HISS gives Y3Ru2In in No. 123 a cell volume per atom of 21.8 A^3/atom.

AM05 gives ordered Ge0.75Si0.25 in No. 160 (-1% biaxial strain in the (0001) plane) a cell volume per atom of 22.0 A^3/atom.

BEEF-vdW predicts that nickel monoxide in No. 156 has a cell volume per atom of 11.6 A^3/atom. Measurements on NiO (Fm-3m) find a volume of 9.08 Å³/atom (diffraction).

rVV10 gives AsCl2Br in No. 1 a cell volume per atom of 30.2 A^3/atom.

r2SCAN+SOC predicts that HfTiVN3 in P3m1 (+0.8% biaxial strain in the (0001) plane) has a cell volume per atom of 10.0 A^3/atom.

PBEsol gives ordered Ge0.4Si0.6 in No. 44 a cell volume per atom of 21.0 A^3/atom.

PBEsol gives HgHf2Ti in No. 123 a cell volume per atom of 19.7 A^3/atom.

MACE-MPA-0 (machine-learned potential) gives V5Pd in No. 65 (at 4.5 GPa) a cell volume per atom of 13.3 A^3/atom.

r2SCAN+D3(BJ) predicts that PtTe2 in P-3m1 has a cell volume per atom of 24.7 A^3/atom. Experimentally, it has a volume of 24.43 Å³/atom (diffraction).

BEEF-vdW gives inverse Heusler Fe2CoGe a cell volume per atom of 11.7 A^3/atom.

r2SCAN predicts that ordered HgSe0.8Te0.2 in No. 160 (+2.4% uniaxial strain along [0001]) has a cell volume per atom of 31.0 A^3/atom.

r2SCAN predicts that LaNiAs in P63/mmc has a cell volume per atom of 20.5 A^3/atom.

r2SCAN predicts that TaRhPt in No. 194 has a cell volume per atom of 15.5 A^3/atom.

PBEsol predicts that Ta2MoCN2 in No. 40 has a cell volume per atom of 11.1 A^3/atom.

MS-PBEl predicts that WAlB4 in P6/mmm has a cell volume per atom of 8.7 A^3/atom.

PBEsol gives ScSbO4 in No. 14 a cell volume per atom of 11.8 A^3/atom.